Simulation summary

According to GFN1-xTB (tight binding), Ti₃CN₂ (Immm) (+2.4% biaxial strain in the (010) plane) has a volume of 10 Å³ per atom.
According to GFN1-xTB (tight binding), NbWS4 (Cm) (+1.2% biaxial strain in the (100) plane) has a volume of 17 Å³ per atom.
At the PET-MAD-S 1.6 (machine-learned potential) level, Ag2HgGe (F-43m) shows a volume of 19 Å³ per atom.
At the PET-OMAD-S (machine-learned potential) level, zinc-blende BP (F-43m) shows a volume of 12 Å³ per atom. Measurements on it find a volume of 11.77 Å³/atom (diffraction).
According to MACE-MPA-0 (machine-learned potential), BaCuZrO₄ (I4mm) (at 4 GPa) has a volume of 14 Å³ per atom.
According to PBEsol, AuBiS2 (P3m1) has a volume of 26 Å³ per atom.
According to rev-vdW-DF2, CrFeCl₄ (Cm) (-1.2% biaxial strain in the (001) plane) has a volume of 21 Å³ per atom.
According to MACE-MPA-0 (machine-learned potential), Ge₂COS (Cc) (-1.5% biaxial strain in the (001) plane) has a volume of 17 Å³ per atom.